Computed values

* monoclinic Th$_3$B$_2$C$_3$ [P2/m, #10]: r2SCAN formation enthalpy -0.54 eV per atom
* trirutile magnesium bismuthate: r2SCAN phononic thermal conductivity κ$_{ph}$ parallel to the crystallographic a axis at 300 K from the BTE at the r2SCAN level 13.27 W/m-K, b-axis κ$_l$ at T = 300 K obtained by solving the BTE with the r²SCAN functional 13.27 W/m-K, c-axis phonon thermal conductivity κ$_{ph}$ at T = 300 K (Boltzmann transport equation, r²SCAN meta-GGA) 13.92 W/m-K, Λ at κ$_{cum}$/κ$_L$ = 0.5 (r2SCAN phonon BTE, 300 K) 74.8 nm, κ$_L$ (avg., isotopically pure, 300 K, r2SCAN-BTE) 13.53 W/m-K, four-phonon scattering fraction for heat-carrying modes at 300 K from the Boltzmann transport equation with r2SCAN 4.5 %
* rhombohedral LiSmS$_2$ [R$\bar{3}$m, #166]: r2SCAN formation enthalpy -2.08 eV per atom
* Cd4ZnO5 [Cmc21]: HSE06 mean atomic volume 15.3 Å3/atom
* cubic CoPbGe [F$\bar{4}$3m, #216]: r2SCAN, for the best-conducting or the mean polarisation (remark: above a zero of ε1 at 0.94 eV that is too damped to count) ħω_p of the lowest plasmon (most conductive polarisation or polarisation average) 15.07 eV
* rhombohedral vanadium trifluoride [R$\bar{3}$c, #167]: r2SCAN formation enthalpy -3.28 eV per atom [measured: formation enthalpy = -1263 kJ/mol (quoted experimental enthalpy)]
* orthorhombic tantalum oxide phosphate [Pnma, #62]: HSE06, of the electrons alone, at long wavelengths birefringence 0.069, refractive index 1.782
* orthorhombic C$_4$H$_7$AsO$_2$S$_2$ [Fdd2, #43]: HSE06 calculated E$_g$ (direct) 4.38 eV, bandgap calculated with spin–orbit coupling (SOC) 4.35 eV